Calculated properties

| Crystal | Space group | System | Theory | Remark | Highest Γ-point phonon frequency [cm⁻¹] | observed |
|---|---|---|---|---|---|---|
| barium zirconium sulfide | P3m1, No. 156 | - | optB88-vdW | without LO-TO splitting | 370 | - |
| ordered Hf0.5Ti0.5N | P4/mmm, No. 123 | under uniaxial strain of +1.6% in the [110] direction | PET-OMat-S (machine-learned potential) | without LO-TO splitting | 547 | - |
| ordered PdGe0.25Si0.75 | Pm, No. 6 | - | SevenNet-l3i5 (machine-learned potential) | without LO-TO splitting | 329 | - |
| CaCdGeP2 | P63mc | -2% uniaxial strain along [11-20] | SevenNet-l3i5 (machine-learned potential) | without LO-TO splitting | 270 | - |
| Pd5PbGa | R3m, No. 160 | - | SevenNet-l3i5 (machine-learned potential) | without LO-TO splitting | 197 | - |
| ordered NaMg0.5Cd0.5 | P63/mmc, No. 194 | - | vdW-DF-cx | without LO-TO splitting | 214 | - |
| BVO4 | Cmmm, No. 65 | - | rev-vdW-DF2 | without LO-TO splitting | 902 | - |
| GeZnSn2O6 | R3, No. 146 | - | SevenNet-0 (machine-learned potential) | doubtful: it relaxed to a cell whose proportions differ from the given one's by over 8%; without LO-TO splitting | 607 | - |
| ordered W0.5Mo0.5Se2 | P-6m2, No. 187 | - | optB88-vdW | without LO-TO splitting | 334 | - |
| K4PCl | R-3m | - | PET-OMAD-S (machine-learned potential) | without LO-TO splitting | 216 | - |
| Li2CuBi | Fm-3m, No. 225 | - | PET-MAD-S 1.6 (machine-learned potential) | without LO-TO splitting | 332 | - |
| Cr2W3N5 | P-6m2, No. 187 | - | PET-OMat-S (machine-learned potential) | without LO-TO splitting | 552 | - |
| γ-titanium monohydride | P42/mmc, No. 131 | -1.2% isotropic strain within the (001) plane | MACE-MPA-0 (machine-learned potential) | without LO-TO splitting | 1447 | - |
| ordered PtGe0.375Si0.625 | Pm, No. 6 | - | PET-MAD-S 1.6 (machine-learned potential) | without LO-TO splitting | 370 | - |
| hafnium tetrachloride | P2/c, No. 13 | under uniaxial strain of +1% in the [100] direction | PBE+D3(BJ) | without LO-TO splitting | 384 | - |
| AlB2-type TiB2 | P6/mmm | - | GGA-PBEsol | without LO-TO splitting | 902 | - |
| Mg2GeCo3O6 | P3m1, No. 156 | - | CHGNet 0.3.0 (machine-learned potential) | without LO-TO splitting | 551 | - |
| TiTe2 | - | sheet | GGA-PBEsol | without LO-TO splitting | 277 | - |
| VN | P63mc | - | PET-MAD-S 1.6 (machine-learned potential) | without LO-TO splitting | 584 | - |
| CoFePt2Ni4 | Pmmm, No. 47 | - | PET-OMat-S (machine-learned potential) | without LO-TO splitting | 245 | - |
| Ag2PbAsI | P3m1, No. 156 | (0001) in-plane biaxial strain of +1.5%, no out-of-plane cell relaxation | GGA-PBEsol | without LO-TO splitting | 190 | - |
| Sn2GeSiO8 | P-4m2, No. 115 | - | rigid-ion Morse (force field) | without LO-TO splitting | 1023 | - |
| 4H-silicon carbide | P63mc, No. 186 | at a pressure of 5 GPa | GGA-PBE | without LO-TO splitting | 916 | SiC (3C (zinc blende), F-43m) at ambient pressure: highest zone-centre phonon 797.5 cm⁻¹ (292 K, FTIR reflectance) |
| titanium dioxide | P3221, No. 154 | - | rigid-ion Morse (force field) | without LO-TO splitting | 951 | TiO2 (P42/mnm): highest zone-centre phonon 828 cm⁻¹ (300 K, polarised Raman) |